First-principles data

RhAsP (space group P2_1/c, monoclinic), (100) surface plane, 10.9 Å slab by HSEsol => calculated bandgap 0.30 eV
TlInF3 (space group C2/m, monoclinic), (110) surface plane, 4.2 Å slab by r2SCAN meta-GGA => mean NN distance 2.157 Å, z_max − z_min of the slab's atomic positions 3.739 Å, separation of the closest pair of atoms 2.031 Å
Co3Ni2Cu5 (space group P3m1) by DFT-LDA => DOS within ~0.4 eV of E_F 0.796 states/eV per atom, near-E_F spin polarization -43.59 %, maximum spin magnetic moment on a single atom 1.556 μ_B
La6Ga2BC (space group Cm) by r2SCAN meta-GGA => C–neighbour distance averaged over the 6 closest atoms 2.639 Å, B–neighbour distance averaged over the 6 closest atoms 2.710 Å
hcp Ca, (0001) surface plane, 19.2 Å slab by optB86b-vdW => vacuum work function 3.17 eV [expt.: Ca (Fm-3m): work function = 2.87 eV]
Pt4Cu3 (space group I4/mmm), Ni substituting for Pt (site 1 of 2), 1 in 20 by TM => DOS within ~0.4 eV of E_F 0.984 states/eV per atom
NaGaBr4 (space group Pnma), Se substituting for Br (site 1 of 3), 1 in 16 by r2SCAN meta-GGA => calculated largest eigenvalue gap in the neighborhood of the Fermi level 2.257 eV, calculated energy of the lowest unoccupied state relative to the highest occupied state 0.874 eV
Sb2SeTe2 (space group P21/m), neutral Sb vacancy (next to 1 Se and 5 Te), 40-atom cell, from the pure elements by DFT-LDA (remark: doubtful) => E_form 1.26 eV